Calculated properties

CrRuCl6 (P-31m), double counting: following, kelvin: 600
functional: PBEsol+DMFT at 600 K, paramagnetic
gap of the paramagnet by DMFT: 0.5 eV
paramagnet's largest lasting local moment along one axis by DMFT: 3.0 μB
largest instantaneous local moment along one axis by DMFT: 3.20 μB

BeHfF6 (I-4)
functional: DFT-r2SCAN
density: 5.15 g/cm³
energy above competing phases: 135 meV/atom
cohesive energy: 5.66 eV/atom

Lu2AuS2F3 (R-3m)
functional: DFT-HSE06
magnetic moment: 0.00 μB/atom

CaMgSi (calcium magnesium silicide) (Pnma)
functional: DFT-r2SCAN
volume: 22.7 Å³/atom
experiment: volume = 22.93 Å³/atom (296 K, diffraction)

Hg2BrCl (I4mm)
functional: DFT-HSE06
calculated band gap: 2.99 eV

Re3S2Br5 (I4), treated as non-magnetic
functional: DFT-PBE
volume: 36.9 Å³/atom

CuAsF5 (P21)
functional: DFT-r2SCAN
magnetic moment: 0.00 μB/atom

KLiMn2Si4O12 (C2)
functional: r²SCAN+U
remark: the magnetic order is undecided
magnetic moment: 0.40 μB/atom

TlMnWCl6 (P-6)
functional: r²SCAN+U
largest atomic moment: 4.48 μB
magnetisation: 0.00 T
lead of parallel spins over the best other order: -178 meV per magnetic atom

CuVF7 (P-1)
functional: r²SCAN+U
volume: 12.6 Å³/atom

RbCl (rubidium chloride) (Pm-3m)
functional: G₀W₀@r²SCAN (with r²SCAN's spin-orbit coupling added)
calculated least direct gap by G0W0 with spin-orbit coupling: 8.37 eV
calculated excess of the least direct gap over the band gap by G0W0 with spin-orbit coupling: 0.05 eV

WReO5(OH) (Pm)
functional: DFT-r2SCAN
magnetic moment: 0.00 μB/atom

rock-salt silver monobromide (Fm-3m)
functional: GLLB-SC
calculated band gap in GLLB-SC: 1.83 eV
experiment: band gap = 2.5 eV (powder, UV-vis diffuse reflectance)

Li3ScF6 (P-3c1)
functional: PBE0
calculated band gap: 10.15 eV

Cs2CrF4 (P4/mmm)
functional: r²SCAN+U
calculated band gap: 3.11 eV

UPtAs (P63/mmc)
functional: DFT-r2SCAN
remark: the magnetic order is undecided
magnetic moment: 0.99 μB/atom